DFT results

[PET-OMat-S (machine-learned potential)] Sc (Fm-3m, #225): modulus of rigidity (Hill average) = 20.47 GPa, Young's modulus E in the Hill approximation = 53.91 GPa, C11 = 63.30 GPa, C12 = 42.00 GPa, C44 = 31.63 GPa, Poisson's ratio (Voigt–Reuss–Hill average) = 0.317; vs observed: Sc (P63/mmc): Poisson's ratio 0.279 (polycrystal, 295 K); Sc (hexagonal, P63/mmc): Young's modulus 74.4 GPa; Sc (α, close-packed hexagonal, P63/mmc): shear modulus 29.1 GPa (300 K)